Calculated properties

* Cu2Te3 (No. 12), (1 1 3) facet: r2SCAN+rVV10 work function 4.97 eV
* Ba5(BO3)3I (No. 20): PBE0 calculated least direct gap 6.26 eV, density 5.056 g/cm³, energy above competing phases 20 meV/atom
* Co3Pt (Pm-3m), double counting: fixed, bands: r2scan, kelvin: 600: r2SCAN+DMFT at 600 K with a fixed double counting magnetic ions' share of the states at the poorer edge of the gap by DMFT, taken as 0 if there is no gap or a wide band sets it 0.00 %
* TiV5 (No. 2): GGA-PBEsol net moment 0.00 μB per atom
* SeO2 (P42/mbc): HSE calculated least direct gap 5.34 eV
* ZnFe(CO3)2 (No. 148): r2SCAN+U shear modulus 50 GPa, Young's modulus 133 GPa
* LaRu2Si2 (No. 139): r²SCAN energy to give off solid La 2.08 eV per La atom
* α-FeSO4 (Cmcm): r2SCAN+U+rVV10 calculated band gap 3.21 eV
* 6H-BaRuO3 (No. 194): r²SCAN bulk modulus 147 GPa
* zinc-blende GaAs (F-43m): r2SCAN+rVV10 net moment 0.00 μB per atom
* CeMo6S8 (R-3): PBEsol+DMFT at 600 K with no 4f levels on trivalent Ce magnetic ions' share of the states at the poorer edge of that gap 0.00 %
* LiCd2InTe4 (No. 121): r2SCAN+rVV10 shear modulus 13 GPa, Young's modulus 34 GPa
* MoCoB (Pnma): r²SCAN energy of formation -0.38 eV per atom
* zircon ScVO4: r²SCAN net moment 0.00 μB per atom
* Na2Ni3O5 (No. 2): r2SCAN+U energy of formation -1.32 eV per atom
* antiperovskite Ca3SbN, (2 1 1) facet: r2SCAN+rVV10 surface energy 1.21 J/m²
* YTaC2 (No. 166): r²SCAN energy of formation -0.63 eV per atom
* SrTeO3 (No. 14): r²SCAN volume 17.2 Å³ per atom [experiment: SrTeO3 (C2): volume 17.89 Å³/atom (295 K, diffraction)]
* KMgP (P63/mmc), (0001) surface: r²SCAN ionization potential 1.76 eV
* Mg2Cr3TiS8 (No. 166): HSE calculated band gap 1.59 eV
* Ca3GeN (Pm-3m): r²SCAN (remark: the magnetic order is undecided) largest atomic moment 0.30 μB, magnetisation 0.06 T, size of the spin polarisation at Fermi level 44 %, lead of parallel spins over the best other order 2 meV per magnetic atom
* K2NiF4-type Ba2SnO4: r²SCAN shear modulus 56 GPa, Young's modulus 144 GPa
* V3Mo2B6 (No. 65), (1 0 1) facet: r²SCAN work function 4.63 eV
* Sc4HfN4 (No. 166): r²SCAN volume 12.9 Å³ per atom
* SbAsSe3 (Pnma): diffusion Monte Carlo on cohesion (with LDA's fixed nodes, against r2SCAN+rVV10) correction by diffusion Monte Carlo to the cohesive energy -0.23 eV per atom
* YB6 (No. 221): r²SCAN density 3.73 g/cm³, energy above competing phases 13 meV/atom, cohesive energy 6.36 eV/atom, states at Fermi level 0.11 per eV per atom [experiment: density 3.72 g/cm³ (cubic)]
* chalcopyrite MgSiP2 (No. 122), (1 0 3) facet: r²SCAN surface energy 1.03 J/m²
* Mg2MnWO6 (R3): r2SCAN+U net moment 0.00 μB per atom
* Cu9(PO4)8 (No. 2): r2SCAN+U volume 11.9 Å³ per atom
* SrB2S4 (No. 148): r²SCAN net moment 0.00 μB per atom
* TiV5C6 (No. 12): r²SCAN shear modulus 220 GPa, Young's modulus 534 GPa
* LiCa2Si2 (No. 12): the RPA on formation and cohesion (on r2SCAN's orbitals) cohesive energy by the RPA 3.11 eV per atom, formation energy by the RPA -0.412 eV per atom